{"formula": "rhombohedral KLi2AsBr6", "sg": "R-3", "xc": "r²SCAN", "calculated E_g (direct) [eV]": 3.526}
{"formula": "Au2Si", "sg": "Cmc21", "xc": "HSE06", "calculated band-gap energy [eV]": 0.00}
{"formula": "cubic Li3Sn", "sg": "Fm-3m", "case": "at 3 gigapascals", "xc": "AM05", "lowest Γ-point phonon frequency excluding acoustic modes (imaginary reported as negative) [1/cm]": 256.0}
{"formula": "monoclinic Ba2V3O9", "sg": "P21", "case": "biaxial ε_∥ = +0.5%, (001) plane", "xc": "HSE12", "calculated band-gap energy [eV]": 3.69}
{"formula": "orthorhombic Sc2InN3", "sg": "Immm", "case": "at 5 gigapascals", "xc": "BEEF-vdW", "lowest Γ-point phonon frequency excluding acoustic modes (imaginary reported as negative) [1/cm]": 136.9}
{"formula": "rhombohedral ZnAg", "sg": "R-3m", "xc": "PET-OMat-S (machine-learned potential)", "formation energy [eV per atom]": -0.05, "lab value": "ZnAg (β-brass (B2), Pm-3m): formation enthalpy = -6.27 kJ/mol (298 K)"}
{"formula": "trigonal MoWSe3Te", "sg": "P3m1", "xc": "r2SCAN+D3(BJ)", "lowest Γ-point phonon frequency excluding acoustic modes (imaginary reported as negative) [1/cm]": 23.62}
{"formula": "orthorhombic InAl4P5", "sg": "Imm2", "case": "+2.25% shear, axes [100] and [001]", "xc": "r²SCAN", "lowest Γ-point phonon frequency excluding acoustic modes (imaginary reported as negative) [1/cm]": 77.65, "mean clamped-ion dielectric constant": 7.735, "orientationally averaged refractive index in the long-wavelength limit": 2.781}
{"formula": "MgAg2SiSe4", "sg": "I-42m", "xc": "LDA", "remark": "doubtful: it includes the strain energy of another functional's geometry", "formation energy [eV per atom]": -0.43}
{"formula": "AgGaP2S6", "sg": "C2", "xc": "LDA", "formation energy [eV per atom]": -0.41}
{"formula": "W3Ta", "sg": "P4/mmm", "xc": "PBEsol", "formation energy [eV per atom]": -0.09}
{"formula": "δ-Pd2Al3", "case": "at 1.5 gigapascals", "xc": "r2SCAN+SOC", "mean atomic volume [Å^3/atom]": 15.7}
{"formula": "tetragonal MgZnO2", "sg": "P4/mmm", "case": "uniaxial strain ∥ [110]: +1%, transverse dimensions constant", "xc": "evGW0@r2SCAN", "calculated band-gap energy [eV]": 3.98, "lab value": "Mg0.5Zn0.5O (alloy): band gap = 4.5 eV (film)"}
{"formula": "orthorhombic SnZnSe2", "sg": "Pmmn", "xc": "r2SCAN+rVV10", "remark": "doubtful", "photon energy at which the absorption coefficient reaches 10 μm⁻¹ [eV]": 1.399, "extinction coefficient at 589 nm": 2.080}
{"formula": "orthorhombic BaSrCd4Ag2Zn2", "sg": "Amm2", "xc": "SOGGA", "DOS within ~0.4 eV of E_F [states/eV per atom]": 0.550}
{"formula": "orthorhombic TiTe2 (titanium ditelluride)", "sg": "Fdd2", "xc": "r²SCAN", "mean atomic volume [Å^3/atom]": 30.1, "lab value": "TiTe2 (P-3m1): volume = 26.76 Å³/atom (diffraction)"}